Calculated properties

crystal, symmetry, case, theory, remark, result, experiment
In4AlP5, Cm, "neutral Vac_In defect (site 4 of 4), 30-atom simulation cell, with respect to the elemental phases", PBEsol, -, defect formation enthalpy ΔH_f 4.31 eV, -
AuCuSn2, Imm2, -, PET-MAD-S 1.6 (machine-learned potential), without LO-TO splitting, maximum zone-center phonon frequency (no LO-TO splitting) 221 1/cm, -
La2FeAlO6, R-3, -, PBE, not the ground state, C11 253.2 GPa; C12 163.8 GPa; C13 94.83 GPa; C33 298.4 GPa; C44 31.33 GPa; maximum local spin moment 3.785 μB, -
Au2S3, Fdd2, "(010) surface, 7.1 Å film", PBEsol, -, ionisation energy 5.27 eV, -
Ga4C, R-3m, "neutral Li_i defect, 30-atom host supercell, Ga-rich regime", PBE, -, defect formation enthalpy ΔH_f -0.96 eV, -
MoSSe, -, "Ta substituting for Mo in a sheet, 1 in 12", PBE, doubtful, ionisation energy 5.24 eV, -
MgZnO2, Pmc21, "(010) surface, 5.7 Å film", HSE06@PBE, -, electron affinity χ 3.79 eV, -
ScInO3, R32, "neutral Cu_i defect, 40-site supercell", PBEsol, -, computed largest eigenvalue gap in the neighborhood of the Fermi level 1.264 eV; computed HOMO-LUMO gap 0.000 eV, -
Al2GeSiO7, Cm, -, HSE06@PBE, -, computed E_gap 5.57 eV, -
beta-AlGaO3, C2/m, -, PBE, -, ΔH_f -2.41 eV per atom, -
diamond-cubic Ge, Fd-3m, -, GFN1-xTB (tight binding), -, volume 24.4 Å^3/atom, "volume = 22.64 Å³/atom (298 K, diffraction)"
GeSi2C2Sn, Cm, "(010) surface, 5.2 Å film", PET-OMAD-S (machine-learned potential), -, E_surf 1.46 J m⁻², -
ilmenite-type LiNbO3, R-3, "neutral Vac_Nb defect, 40-atom simulation cell, with respect to the elemental phases", PBEsol, -, defect formation enthalpy ΔH_f 16.63 eV, -
GaP, -, "(110) face, 5.8-Å-thick slab", revPBE, -, computed smallest valence-to-conduction band gap at the same k-point 0.990 eV, bulk GaP (F-43m): smallest direct gap = 2.78 eV (E0 end point of the alloy series)
K2SnGeSb2, P3m1, "Bi_Sn defect (site 1 of 2), substitution level 1/8", r2SCAN+D3(BJ), doubtful: it includes the strain energy of another functional's geometry, substitution energy E_sub 0.74 eV, -
β-Ga2Se3, -, "(010) face, 5.8-Å-thick slab", PBEsol, -, computed E_gap 1.37 eV, "bulk Ga2Se3 (β, Cc): band gap = 1.98 eV (300 K, indirect, optical absorption)"
HfNiSi2, Pmn21, "(100) surface, 7.7 Å film", PBEsol, -, average distance from each atom to its closest neighbor 2.405 angstrom; film thickness measured between the outermost atomic centers 6.034 angstrom; minimum nearest-neighbour distance 2.278 angstrom, -
Pb5S4Se, C2/m, "(010) face, 4.3-Å-thick slab", rSCAN, doubtful: it includes the strain energy of another functional's geometry, E_surf 0.21 J m⁻², -
PbSiGe2, P3m1, "(11-20) face, 10.4-Å-thick slab", r2SCAN, -, computed E_gap 0.36 eV, -
Li2Mg, Cmcm, -, PBE, -, volume 20.5 Å^3/atom, -
rock-salt ZrC, Fm-3m, "(001) surface, 14.0 Å film", PBE, -, vacuum work function 4.00 eV, ZrC (Fm-3m): work function = 3.9 eV
Al4PAs2Sb, P-42m, "neutral As_P defect, 64-atom simulation cell, with respect to the elemental phases", PBE, -, defect formation enthalpy ΔH_f 0.18 eV, -
InAlO3, R3c, "neutral In vacancy, 40-atom cell", PBE, -, computed largest eigenvalue gap in the neighborhood of the Fermi level 2.181 eV; computed HOMO-LUMO gap 0.000 eV, -
FeB-type TiSi, Pnma, "(001) face, 4.9-Å-thick slab", PBE, -, vacuum work function 4.34 eV, -
CaF2, Fm-3m, -, PBE, -, "orientationally averaged electronic relative permittivity ε_r,∞ 2.254; polarization-averaged long-wavelength refractive index 1.501; refractive index difference n_e − n_o 0.000", "electronic permittivity = 2.05, refractive index = 1.434 (average index); CaF2 (Fm-3m): size of the birefringence = 0.0025 (evaporated film, from columnar microstructure, optic axis normal to film)"
NaFeO2, R-3m, -, r2SCAN, -, maximum local spin moment 3.858 μB, "NaFeO2 (β, Pna21): ordered moment = 4.2 μB (for Fe, 290 K)"
CaMgAsBr, Pmm2, "P_As defect, substitution level 1/8", PBE, -, substitution energy E_sub -0.06 eV, -
Bi2Sb4Te9, P-3m1, -, PBE+D3(BJ), -, shear modulus (VRH average) 24.48 GPa; E_VRH 60.78 GPa; C11 77.51 GPa; C12 20.15 GPa; C13 27.70 GPa, -
RuNiSi4, P4/mmm, -, PET-OMat-S (machine-learned potential), without LO-TO splitting, maximum zone-center phonon frequency (no LO-TO splitting) 372 1/cm, -
WTiO4, Cmmm, "(010) face, 13.9-Å-thick slab", PBE, -, D(E) averaged from about 0.2 eV below to about 0.2 eV above E_F 0.684 states/eV per atom, -
ThHg2, P63/mmc, -, r2SCAN, -, volume 25.9 Å^3/atom, volume = 25.12 Å³/atom (diffraction)
TaWMo, P3m1, -, PBE, -, ΔH_f -0.09 eV per atom, -